At the GGA-PBEsol level, a (101) surface slab of HfPt2 (thickness ≈ 13 Å, indexed as {301} in the underlying tetragonal cell, Pd substituted for the outermost Pt) shows a mean distance to the nearest neighbour of 2.724 Å, a height between the outermost atoms of 11.48 Å and a distance from a replaced site to the nearest atom of the rest of the film of 2.712 Å.
According to PBEsol+U, the (11-20) surface of CuCoS2 (R-3m) (thickness t = 14.9 Å) (remark: doubtful: it includes the strain energy of another functional's geometry) has a surface energy of 0.84 J/m2.
According to HSE12+SOC, ordered In0.25Al0.75P0.5As0.5 (R3m) has a computed band gap of 2.16 eV.
At the PET-OMat-S (machine-learned potential) level, ScHfP2 (I41/amd) shows a shear modulus (Hill average) of 75.23 GPa, a Young's modulus (Hill average) of 186.5 GPa, an elastic constant C11 of 291.2 GPa, an elastic constant C12 of 35.94 GPa, an elastic constant C13 of 35.25 GPa and an elastic constant C33 of 277.9 GPa.
At the PBEsol+SOC level, Er(Sc) in thortveitite-type scandium pyrogermanate (1 out of 6) (remark: doubtful) shows a net spin moment of the cell of 2.853 μB, a largest spin moment on one atom of 2.734 μB and a largest orbital moment on one atom, in size of 3.138 μB.
At the optB88-vdW level, v(Cu)[0] in Pt3CuAl2 (P4/mmm) (vs. pure elements, 24 atoms/cell) (remark: doubtful: it includes the strain energy of another functional's geometry) shows a formation energy of 0.68 eV.
At the HSE06 hybrid DFT level, a (001) surface slab of ScZnIn2 (~7 Å slab cut parallel to {0001} of the hexagonal parent structure, with Ga occupying the outermost In sites) shows a computed band gap of 0.00 eV.
As measured, Pt (Fm-3m) has a mean surface energy of 2.49 J/m² (by extrapolating the liquid's surface tension to 0 K). According to r2SCAN meta-GGA, the (311) surface of platinum (Pt) (thickness t = 7.1 Å) has a surface energy of 2.02 J/m2.
According to r2SCAN+rVV10, Ag(Pd) (next to 4 Cu, 4 In and 3 Ni) in PdNiCuIn2 (P3m1) (16.7% Ag substitution) has a density of states within about 0.4 eV of the Fermi level of 0.456 states/eV per atom.
At the TM level, Cu2In2Sb (C2/m) shows a density of states within about 0.4 eV of the Fermi level of 0.398 states/eV per atom.
At the GGA-PBEsol level, Va(Zr)[0] in ZrVO4 (P2/c) (vs. pure elements, 24 atoms/cell) shows a formation energy of 7.09 eV.
According to r2SCAN meta-GGA, In(Al) (13-fold site) in Ti6Pt7Al16 (Fm-3m) (1 out of 16) has a lattice constant a of 12.23 Å, a mean distance from the doped site to its 13 nearest neighbours of 2.940 Å and a change in volume per atom of 1.716 %.